Calculated properties

Within MACE-MPA-0 (a learned potential that was trained on PBE), at its own relaxed structure and not DFT's, C54-titanium disilicide is found to have a volume of 14.0 Å³/atom. In experiments on it, the volume is 14.14 Å³/atom (diffraction). CCoTS (space group I-42m, #121) was studied in r²SCAN, where its volume equals 19.4 Å³/atom. Measurements on it find a volume of 19.63 Å³/atom (diffraction). Mn₃B₄ (space group Immm, #71) was studied in r2SCAN+rVV10, where its volume equals 8.1 Å³/atom. Experiment gives it a volume of 8.24 Å³/atom (diffraction). L12 ErPt₃ was studied in RPBE, where its volume equals 17.6 Å³/atom. Measurements on it find a volume of 16.63 Å³/atom (diffraction). Within revPBE, orthorhombic copper germanate (remark: it relaxed far from the starting structure) is found to have a volume of 19.6 Å³/atom. In the lab, it shows a volume of 11.98 Å³/atom (diffraction). Within r²SCAN, Na₂Ti₂Sb₂O (space group I4/mmm, #139) is found to have a volume of 20.4 Å³/atom. Measurements on it find a volume of 20.40 Å³/atom (diffraction). Zn₂PN₃ (space group Cmc2₁, #36) was studied in B3LYP, where its volume equals 10.8 Å³/atom. rubidium tetrachloroaurate (space group C2/c, #15) was studied in rev-vdW-DF2, where its volume equals 28.7 Å³/atom. Experimentally, RbAuCl4 (C2/c) has a volume of 29.33 Å³/atom (diffraction). Within rVV10, half-Heusler LiCdP is found to have a volume of 19.4 Å³/atom. rocksalt rubidium bromide was studied in r²SCAN, where its volume equals 41.5 Å³/atom. When it is measured, the volume is 40.65 Å³/atom (diffraction). CsCu₂I₃ (space group Cmcm, #63) was studied in HSEsol, where its volume equals 34.3 Å³/atom. In experiments on it, the volume is 34.94 Å³/atom (diffraction). CdSb-type zinc monoarsenide was studied in HSEsol, where its volume equals 19.0 Å³/atom. In experiments on it, the volume is 19.46 Å³/atom (100 K, diffraction). Within revPBE, orthorhombic CsPbBr3 (space group Pnma) is found to have a volume of 44.5 Å³/atom. Measurements on it find a volume of 39.83 Å³/atom (diffraction). hexagonal palladium silicide was studied in r2SCAN0, where its volume equals 13.8 Å³/atom. In the lab, it shows a volume of 13.94 Å³/atom (diffraction). Within BLYP, YbIn₃ (space group Pm-3m, #221) is found to have a volume of 27.9 Å³/atom. When it is measured, the volume is 24.51 Å³/atom (diffraction). C15 TaCo₂ (space group Fd-3m, #227) was studied in r2SCANh, where its volume equals 12.9 Å³/atom. Experimentally, it has a volume of 12.59 Å³/atom (diffraction).